{"formula": "BCPt6Sr2", "sg": "P4mm, no. 99", "case": "2 + 2 superlattice", "xc": "HSE06", "density of electronic states g(E) within roughly 0.4 eV on either side of the Fermi level [states/eV per atom]": 0.206}
{"formula": "vanadium monocarbide", "sg": "P63/mmc, no. 194", "xc": "PET-OMat-S (machine-learned potential)", "cell volume per atom [Å³ per atom]": 9.2, "experimental value": "VC (Fm-3m): volume = 9.14 Å³/atom (diffraction)"}
{"formula": "Ba-Sr-Pb compound BaSrPb4", "sg": "P2/m, no. 10", "case": "1 + 1 superlattice", "xc": "LDA", "G_VRH [GPa]": 18.08, "Young's modulus (Voigt–Reuss–Hill average) [GPa]": 46.72, "VRH Poisson's ratio": 0.292, "isotropic aggregate VP [km/s]": 2.674, "polycrystalline transverse sound velocity [km/s]": 1.449, "elastic Debye temperature θD [K]": 148.8}
{"formula": "Sc2AgMg", "sg": "Cmcm", "xc": "rMS-RPBEl", "theoretical band gap Eg [eV]": 0.00}
{"formula": "CdMg2SSe3Zn", "sg": "Cm, no. 8", "case": "1 + 1 superlattice", "xc": "PET-OMAD-S (machine-learned potential)", "G_VRH [GPa]": 16.34, "Young's modulus (Voigt–Reuss–Hill average) [GPa]": 44.38, "highest phonon frequency at q = 0 for the cell used in the calculation [cm^-1]": 316.9, "VRH Poisson's ratio": 0.358, "isotropic aggregate VP [km/s]": 4.214, "polycrystalline transverse sound velocity [km/s]": 1.982}
{"formula": "W-Ru-Ag compound W2RuAg", "sg": "P4/mmm, no. 123", "xc": "PET-MAD-S 1.6 (machine-learned potential)", "E_form [eV atom⁻¹]": 0.56}
{"formula": "InGaP2 (indium gallium phosphide)", "sg": "P3m1, no. 156", "case": "2 + 2 superlattice", "xc": "GFN1-xTB (tight binding)", "cell volume per atom [Å³ per atom]": 24.1}
{"formula": "AuMnS2", "sg": "P2/c", "xc": "PBEsol", "density of electronic states g(E) within roughly 0.4 eV on either side of the Fermi level [states/eV per atom]": 0.455, "near-EF spin polarization [%]": -54.03, "largest local spin magnetic moment μ_spin [Bohr magnetons]": 1.970}
{"formula": "Fe-In-Ga compound Fe4InGa", "sg": "P-3m1, no. 164", "case": "2 + 2 superlattice", "xc": "PBEsol", "density of electronic states g(E) within roughly 0.4 eV on either side of the Fermi level [states/eV per atom]": 0.568, "near-EF spin polarization [%]": -24.92, "largest local spin magnetic moment μ_spin [Bohr magnetons]": 2.291, "MCA energy (positive for easy-axis anisotropy) [meV atom⁻¹]": -0.053, "magnetocrystalline anisotropy energy density (positive for an easy axis) [MJ/m³]": -0.650, "orbital moment m_orb of the most strongly magnetic element [Bohr magnetons]": 0.053}
{"formula": "In2SSe", "sg": "P4/mmm, no. 123", "case": "3 + 3 superlattice", "xc": "r2SCAN", "E_form [eV atom⁻¹]": -0.54}
{"formula": "nickel(II) telluride", "case": "2D sheet, two layers, turned 180°, Te over a deeper Te", "xc": "rVV10", "remark": "doubtful", "workfunction [eV]": 4.73}
{"formula": "AuCsSSe", "sg": "Pmc21, no. 26", "case": "2 + 2 superlattice", "xc": "PBEsol", "cell volume per atom [Å³ per atom]": 29.9}
{"formula": "Mn2Fe4SnSi (manganese iron tin silicide)", "sg": "P4/mmm, no. 123", "case": "1 + 1 superlattice", "xc": "PBEsol", "E_form [eV atom⁻¹]": -0.17}
{"formula": "Hf-Ti-Cr compound HfTiCr4", "sg": "F-43m, no. 216", "case": "1 + 1 superlattice", "xc": "r2SCAN", "cell volume per atom [Å³ per atom]": 13.9}
{"formula": "BrCuINa", "sg": "P3m1, no. 156", "xc": "HSE06", "E_form [eV atom⁻¹]": -1.03}
{"formula": "RuSb (ruthenium antimonide)", "sg": "Pnma, no. 62", "xc": "PBEsol", "E_form [eV atom⁻¹]": -0.11}
{"formula": "Fe-Pt-Co-Ni compound Fe4Pt6CoNi", "sg": "P4/mmm, no. 123", "case": "1 + 1 superlattice", "xc": "AM05", "density of electronic states g(E) within roughly 0.4 eV on either side of the Fermi level [states/eV per atom]": 1.061, "near-EF spin polarization [%]": -40.69, "largest local spin magnetic moment μ_spin [Bohr magnetons]": 2.901}
{"formula": "Ta3Nb3Te2", "sg": "R-3", "case": "2 + 2 superlattice", "xc": "PET-MAD-S 1.6 (machine-learned potential)", "E_form [eV atom⁻¹]": -0.09}
{"formula": "MnCoN2 (manganese cobalt nitride)", "sg": "P-4m2, no. 115", "case": "2 + 2 superlattice", "xc": "LDA", "theoretical band gap Eg [eV]": 0.00}
{"formula": "ceria (cerium dioxide)", "sg": "Fm-3m, no. 225", "xc": "PBEsol", "isotropic aggregate VP [km/s]": 6.418, "polycrystalline transverse sound velocity [km/s]": 3.322, "elastic Debye temperature θD [K]": 469.6, "experimental value": "longitudinal speed of sound = 6.357 km/s (cubic fluorite, ceramic, ultrasonic time of flight in Paris-Edinburgh press), transverse speed of sound = 3.39 km/s (cubic fluorite, ceramic, ultrasonic time of flight in Paris-Edinburgh press), Debye temperature = 455 K (polycrystal, calorimetric, T^3 term of the heat capacity below 10 K)"}
{"formula": "Ta-Zn compound TaZn3", "sg": "P-6m2, no. 187", "xc": "PBEsol", "E_form [eV atom⁻¹]": 0.06}
{"formula": "Ti-Fe-Ga compound TiFe2Ga", "sg": "P4/mmm, no. 123", "xc": "RPA@PBEsol", "remark": "doubtful: it includes the strain energy of another functional's geometry", "E_form [eV atom⁻¹]": -0.27}
{"formula": "Ir-In compound IrIn4", "sg": "Fmmm, no. 69", "xc": "PBEsol", "volumetric mass density [g cm⁻³]": 9.123, "⟨dNN⟩ [Å]": 2.721, "lattice parameter a [Å]": 6.233, "unit-cell parameter b [Å]": 6.251, "cell length c [Å]": 12.17, "mean interatomic distance between indium and its 9 nearest neighbouring atoms [Å]": 3.141}
{"formula": "Cs3RbK2BiAs", "sg": "P3m1", "case": "1 + 1 superlattice", "xc": "PET-OMAD-S (machine-learned potential)", "G_VRH [GPa]": 5.97, "Young's modulus (Voigt–Reuss–Hill average) [GPa]": 15.08, "elastic tensor component C11 [GPa]": 19.37, "elastic tensor component C12 [GPa]": 8.31, "elastic tensor component C13 [GPa]": 4.91, "elastic tensor component C33 [GPa]": 20.62}
{"formula": "TiNbPt2Si2 (titanium niobium platinum silicide)", "sg": "Pmc21, no. 26", "case": "1 + 1 superlattice", "xc": "PBEsol", "cell volume per atom [Å³ per atom]": 14.7}
{"formula": "MgCdSc4O2", "sg": "R-3m", "case": "1 + 1 superlattice", "xc": "AM05", "remark": "doubtful: it includes the strain energy of another functional's geometry", "E_form [eV atom⁻¹]": -1.61}
{"formula": "GeHf2N4O2Zr", "sg": "P4mm, no. 99", "case": "1 + 1 superlattice", "xc": "LDA", "density of electronic states g(E) within roughly 0.4 eV on either side of the Fermi level [states/eV per atom]": 0.065}
{"formula": "L10 CoNi", "sg": "P4/mmm", "case": "1 + 1 superlattice", "xc": "HSEsol", "theoretical band gap Eg [eV]": 0.00}
{"formula": "Ti2TaNbC3 (titanium tantalum niobium carbide)", "sg": "P21/m, no. 11", "case": "2 + 2 superlattice", "xc": "r2SCAN", "cell volume per atom [Å³ per atom]": 12.0}
{"formula": "TiMnCo4Sn2", "sg": "P4/mmm", "case": "1 + 1 superlattice", "xc": "SOGGA", "magnetization M [Bohr magnetons per atom]": 0.88}
{"formula": "L12 Rh3Ta", "xc": "optB88-vdW", "remark": "doubtful: it includes the strain energy of another functional's geometry", "E_form [eV atom⁻¹]": -0.59}
{"formula": "BaCaOSnSr", "sg": "Pmmm, no. 47", "case": "1 + 1 superlattice", "xc": "WC", "remark": "doubtful: it includes the strain energy of another functional's geometry", "E_form [eV atom⁻¹]": -1.52}